- C6H6N2O4S (Cc): rVV10 (remark: doubtful) CBM effective mass 6.25 m_e
- La1 O4 Ta1 (P-4m2): SevenNet-0 (machine-learned potential) cell volume per atom 12.5 A^3/atom [experiment: La1 O4 Ta1 (Cmc21): volume 13.61 Å³/atom (diffraction)]
- Co1 Fe2 Mn3 (Pm): PET-OMat-S (machine-learned potential) formation energy 0.07 eV atom⁻¹
- Ge4 Nb2 Ti1 Zr3 (Amm2), +2.25% [001]/[010] shear strain: r²SCAN+SOC average DOS within approximately ±0.2 eV of the Fermi level 0.446 states/eV per atom
- Ni2GeO4 (Fd-3m), at 2.5 GPa: WC net spin moment 0.57 μB per atom
- NaCuBi2O2S2 (P-4m2): HSE06+D3(BJ) calculated E_g 1.73 eV
- Al3 Cu2 Rh1 (P4/mmm), using the Ru2RhAl3 cell parameters: BEEF-vdW average DOS within approximately ±0.2 eV of the Fermi level 0.345 states/eV per atom
- rutile SnO2, ε_biax = -0.75% in the (100) plane: HSE06 calculated min. direct gap 2.993 eV, harmonic average of the effective mass of holes over crystal directions 1.394 m_e, E(ε) − E(0) 1.405 meV per atom, mean in-plane normal stress in the tension-positive convention -2.267 GPa [experiment: unstrained SnO2 (rutile, P42/mnm): band gap 3.7 eV]
- C5 Mo1 Si3 Ta1 (P3m1): PET-OMat-S (machine-learned potential) cell volume per atom 11.7 A^3/atom
- purple plague (AuAl2) (Fm-3m), +4.5% [001]/[110] shear strain: EAM (force field) E(ε) − E(0) -4.471 meV per atom, shear stress τ -1.568 GPa
- NaNbI5Cl (P1): PBEsol formation energy -0.93 eV atom⁻¹
- Au1 Ni2 Sn1 (F-43m): LAK calculated E_g 0.00 eV